First-principles data

Within DFT-LDA, MgO₂Zn (R3̄m) (-4.5% biaxial strain in the (0001) plane) is found to have a theoretical band gap of 2.84 eV. Experimentally, Mg0.5Zn0.5O (alloy) has a band gap of 4.5 eV (film, metastable solid solution). Within DFT (PBEsol), CoCu₃ (Cmme) is found to have a theoretical band gap of 0.00 eV. Within DFT (PBEsol), NiO₃Sc (P4mm) (at 6 GPa) is found to have a theoretical band gap of 0.00 eV. Within RPBE, LiAg2Cd (Fm-3m) is found to have a theoretical band gap of 0.00 eV. CdSe₂Zn (R3m) (+1% biaxial strain in the (0001) plane) was studied in HSE06@PBE, where its theoretical band gap equals 1.59 eV. Experiment gives unstrained CdSe2Zn (alloy, F-43m) a band gap of 2.1 eV (experimental value quoted from Adachi's 2009 compilation). Within HSE06+D3(BJ)-ATM, AlInN₈Y₆ (C2/m) (+1.5% uniaxial strain along [100]) is found to have a theoretical band gap of 1.69 eV. CuAu-I ordered As₂GaIn (+0.5% biaxial strain in the (001) plane) was studied in DFT-LDA, where its theoretical band gap equals 0.00 eV. In experiments on unstrained Ga0.5In0.5As (alloy, F-43m), the band gap is 0.81 eV. cesium strontium chloride (P1) was studied in DFT-LDA, where its theoretical band gap equals 4.57 eV. Within B3LYP, zinc-blende gallium(III) phosphide is found to have a theoretical band gap of 2.87 eV. In the lab, it shows a band gap of 2.2 eV. GeLaTi (P4/nmm) was studied in DFT (PBEsol), where its theoretical band gap equals 0.00 eV. Within r2SCAN meta-GGA, CdPbTe₂ (P3m1) (on the lattice of CdHgTe2) (remark: doubtful: the gap is so narrow that the bands may be crossed or inverted) is found to have a theoretical band gap of 0.11 eV. Within PBE0, Ba₂LaNaO₁₂Ti₄ (P4/mmm) is found to have a theoretical band gap of 3.94 eV. Cl₆CuK₂La (Fm3̄m) (at 4 GPa) was studied in revPBE, where its theoretical band gap equals 2.51 eV. GeSi2 (Imm2) (at 0.5 GPa) was studied in GW (G0W0 from PBE), where its theoretical band gap equals 0.99 eV. HfIn (Pm3̄m) was studied in AM05, where its theoretical band gap equals 0.00 eV. Within PBE+D3(BJ), Cl₂KPPb₂ (P6̄m2) (at 8 GPa) is found to have a theoretical band gap of 0.00 eV.